Simulation summary

r2SCAN predicts that Sr₃Ba₃P₃ICl₂ in Cm (under biaxial strain of -2.4% in the (001) plane) has an average volume per atom of 33.7 A^3/atom.

PET-OMAD-S (machine-learned potential) gives Al₃Pd₂Sc₃Si in P6̄2m a bulk modulus K of 105 GPa.

PBEsol predicts that rock-salt YN in Fm-3m (-1.5% uniaxial strain along [001]) has an average volume per atom of 14.2 A^3/atom. In the lab, unstrained YN (Fm-3m) shows a volume of 14.65 Å³/atom (diffraction).

HSE06 predicts that sodium ozonide in P2₁ (P = 20 GPa) has a calculated energy band gap of 0.00 eV.